Computed values

BeMgO2 in P3m1, (11-20) surface, 7.6 Å film by HSE06@PBE -> ionization potential (IP) 6.7 eV
trigonal Pb3C2Ge in P3m1, No. 156 by LDA -> N(E) within ~0.2 eV of EF 0.257 states/eV per atom
cubic WO3 by GGA-PBE -> cell parameter a 3.834 Å; vs expt.: a = 3.772 Å (powder)
tetragonal Ca4Bi2O(100) in I4/mmm, No. 139, film thickness 7.1 Å by LDA -> work function φ 3.1 eV
orthorhombic ordered Al0.5In0.5P0.5Sb0.5 in Pmm2, No. 25, P_Al⁰, 32-atom supercell, referenced to the pure elements by PBE+D3 (remark: doubtful: it includes the strain energy of another functional's geometry) -> defect formation enthalpy ΔHf 1.8 eV
monoclinic In2AlP3(010) in Cc, No. 9, film thickness 7.0 Å by r²SCAN+D3(BJ) (remark: doubtful: it includes the strain energy of another functional's geometry) -> E_surf 0.8 J/m²
rhombohedral GeBi2Te4 in R-3m, No. 166, two-dimensional structure, number of layers: 1 by LDA -> theoretical E_gap 0.9 eV; vs expt.: bulk GeBi2Te4 (R-3m): band gap 0.23 eV
trigonal NbWS2Se2 in P3m1, No. 156, Nb_W⁰, 24-atom supercell, referenced to the pure elements by PBE+D3(BJ) -> defect formation enthalpy ΔHf -0.8 eV
monoclinic ordered MgSe0.25S0.25Te0.5 in Pm, No. 6 by LDA -> average electron effective mass 0.20 m₀
monoclinic RbFeTe2 in C2/c, No. 15 by PBE0 -> theoretical largest energy gap near the Fermi level 2.222 eV, theoretical energy of the lowest unoccupied state relative to the highest occupied state 2.222 eV, max. atomic spin moment ms 3.542 μ_B
MgV2O6 in C2/m, (110) surface, 12.7 Å film by GGA-PBE -> electron affinity 4.7 eV
orthorhombic Ca2NiH4 in Cmmm, No. 65, Li_Ca, sublattice concentration 1/8 by PET-MAD-S 1.6 (machine-learned potential) -> substitution energy E_sub 0.6 eV